Simulation summary

## BPSe2S2 [No. 1]
r²SCAN+rVV10 results
energy of formation: -0.24 eV per atom

## BaGeO3 [No. 148], (11-23) slab
DD-RSH-CAM, with the vacuum from r²SCAN+rVV10 results
ionisation energy by DD-RSH-CAM at the most stable face: 8.29 eV
electron affinity by DD-RSH-CAM: 1.99 eV

## WGe2 [No. 139], (101) slab
r²SCAN+rVV10 results
work function: 4.99 eV

## GaSb, doped with 10^20.53 cm⁻³ Zn, grown at 700 °C with anion share 0.8
HSE (33% exact exchange) with PBEsol spin-orbit shift results
acceptor level: 0.0106 eV

## 1.5-µm-thick Al3InP4 layer doped at 2 × 10¹⁵ cm⁻³
band-to-band tunnelling in the simulated diode, from HSE06-matched PBE bands results
remark: an upper limit
log10 of the tunnelling current at breakdown: -20 A/cm²

## Y2Ti5N8 [No. 2]
r²SCAN results
volume: 11.5 Å³ per atom

## GdNi5 [P6/mmm]
r²SCAN results
energy of formation: -0.27 eV per atom
measured: formation enthalpy -165 kJ/mol (powder, direct synthesis calorimetry)

## RhHg2 [P4/mmm], (100) surface, another cut
PBE results
surface energy: 0.78 J/m²

## KErTe2 [No. 166]
r²SCAN+rVV10 results
energy of the cheapest swap of two unlike atoms: 2.58 eV

## ScFeP [No. 62]
r²SCAN results
net moment: 0.67 μB per atom

## PbSi2O5 [Pmn21]
r²SCAN results
computed least direct gap: 4.46 eV

## BaBi2O6 [No. 162]
optB86b-vdW results
density: 6.84 g/cm³
energy above competing phases: 17 meV/atom

## CsBa2Br5 [No. 14]
an estimate of Eu²⁺'s light (r²SCAN+U ΔSCF and a learned potential's force constants) results
estimated Stokes shift of Eu²⁺: 0.15 eV
estimated width of Eu²⁺'s emission band at 300 K: 146 meV

## RhPb2 [No. 140]
PBE results
net moment: 0.00 μB per atom

## BaAuGe [No. 194]
PBE results
volume: 28.8 Å³ per atom

## Ca3Pd2 [No. 148]
r²SCAN results
density: 4.28 g/cm³
energy above competing phases: -18 meV/atom
cohesive energy: 3.51 eV/atom
states at Fermi level: 0.37 per eV per atom

## stibioclaudetite (SbAsO3)
HSE06 results
computed least direct gap: 4.50 eV

## Ba2Rh5B4 [No. 70], (111) slab
r²SCAN results
work function: 2.58 eV

## RaCuSi [No. 198]
r²SCAN results
net moment: 0.00 μB per atom

## Li3AgTe2 [No. 63]
an optimally tuned hybrid (PBE-based) results
tuned share of exact exchange at short range: 47.1 %
spread of the Wannier function that it's tuned on: 2.78 Å²

## Mg2Pt2SnSi [No. 26]
r²SCAN results
energy of formation: -0.68 eV per atom

## Ba3V2O8 [No. 166]
GW (G0W0@r²SCAN) results
computed band gap: 6.15 eV
measured: band gap 3.57 eV (powder, UV-vis diffuse reflectance)

## LaZnGa [P63mc], (10-12) surface
PET-MAD results
adsorption energy of whole N2 by a learned potential, which relaxed the structures: -0.85 eV

## MnP-type FeP [Pnma], no spin
r²SCAN results
energy of formation: -0.37 eV per atom
measured: FeP (Pnma): formation enthalpy -28 kcal/mol, or -0.607 eV/atom (298 K)